DFT results

At the DFT-PBEsol level, a neutral vacant Bi site (Va_Bi) in Hf6PtBi (Pm-3) (supercell size: 32 atoms) shows a mean density of states in a window of roughly ±0.4 eV centred on EF of 0.950 states/eV per atom. At the DFT-PBEsol level, a neutral Ga-on-Al antisite in ZrGaAl2 (I4/mmm) (36-atom cell) shows a mean density of states in a window of roughly ±0.4 eV centred on EF of 0.328 states/eV per atom. At the r²SCAN+rVV10 level, a nanosheet of Sn3S3Se2Te (Cm) (1-layer) (remark: doubtful) shows an ionization potential of 5.86 eV. At the PET-OMat-S (machine-learned potential) level, CoCuSn2 (P-6m2) shows a softest optical mode frequency at q = 0 (negative if unstable) of 72.46 cm-1. As measured, BaSbO2Cl (Cmcm) has a volume of 20.63 Å³/atom (diffraction). At the DFT-PBEsol level, BaSbO2Cl (Cmcm) shows an atomic volume of 20.3 A^3/atom. According to PBEsol+SOC, Cr2O3 (Immm) (remark: not the ground state) has a net magnetization of 1.20 μB per atom. At the vdW-DF3-opt2 level, the PtNiZn3(010) surface (C2/c) (d_slab = 13.6 Å) (remark: doubtful: it includes the strain energy of another functional's geometry) shows a surface energy of 1.15 J/m2. According to DFT-r2SCAN, C substituting for N in Zr3InN2 (P63/mmc) (1 in 12) has a substitution energy E_sub of 1.46 eV. At the vdW-DF2 level, Ag2Cu5 (I4/mmm) shows a mean density of states in a window of roughly ±0.2 eV centred on EF of 0.279 states/eV per atom. According to DFT-PBEsol, a C-for-N substitution (C_N) (site 4 of 4) in ordered In0.25Al0.75N (Pm) (12.5% C doping) has a computed widest band gap in the vicinity of the Fermi level of 1.373 eV and a computed HOMO-LUMO energy gap ΔEHL of 0.000 eV. At the rev-vdW-DF2 level, a neutral vacant Sr site (Va_Sr) in SrTe2 (I4/mcm) (supercell size: 48 atoms, chemical potential limit: Te-rich) shows a formation enthalpy of 0.64 eV. At the r²SCAN+rVV10 level, the Zr3RhPd2Al3(10-10) surface (P-62m) (d_slab = 6.2 Å) (remark: doubtful: it includes the strain energy of another functional's geometry) shows a surface energy of 2.26 J/m2. At the DFT-HSE06 level, the C54 RuAl2(010) surface (d_slab = 10.0 Å) shows a work function of 4.79 eV. According to r²SCAN+rVV10, the Fe2Ni5(001) surface (C2/c) (d_slab = 12.7 Å) (remark: doubtful: it includes the strain energy of another functional's geometry) has a surface energy of 2.94 J/m2. At the DFT-PBEsol level, the (11-20) surface of Ta2RuNiSi2 (R3m) (4.1 Å film) shows a work function of 4.21 eV. At the DFT-r2SCAN level, the LaYAgZn(110) surface (F-43m) (d_slab = 15.5 Å) shows a mean density of states in a window of roughly ±0.2 eV centred on EF of 0.842 states/eV per atom.